Calculated properties

WTi4C5 (R-3m), +3% biaxial strain in the (10-10) plane
functional: PET-OMAD-S (machine-learned potential)
mean atomic volume: 10.3 A^3/atom

tetragonal Ag2SrSi2 (I4/mmm, #139)
functional: DFT (PBE)
N(E) within ~0.2 eV of EF: 0.298 states/eV per atom

thortveitite-type yttrium pyrosilicate
functional: DFT (PBEsol)
a: 6.855 Å
unit-cell parameter b: 8.965 Å
unit-cell parameter c: 4.736 Å
D_calc: 4.034 g cm⁻³
avg. NN distance rNN: 1.744 Å
lattice parameter β (conventional cell): 101.8 deg
measured: a = 6.9, b = 8.98, c = 4.72 Å (on the paper's own axes), density = 4.05 g/cm³ (keiviite, monoclinic, thortveitite group)

orthorhombic PdTiSi2 (Pmn2_1, #31)
functional: DFT (PBEsol)
mean atomic volume: 14.1 A^3/atom

rhombohedral CrAuO2 (R-3m, #166), constrained to the AgCrO2 lattice
functional: r2SCAN meta-GGA
net magnetic moment μ: 0.75 μB/atom

Heusler Zn2CuAu (Fm-3m, #225), +2% axial strain in the [111] direction
functional: DFT (PBE)
remark: doubtful
mean lateral strain ε_lat: -0.700 %

ZrS (P63/mmc)
functional: DFT (PBEsol)
N(E) within ~0.2 eV of EF: 0.416 states/eV per atom

trigonal Zn2MgCd3O6 (P31m, #157), -1% axial strain in the [11-20] direction
functional: r²SCAN+D3(BJ)-ATM
mean atomic volume: 13.8 A^3/atom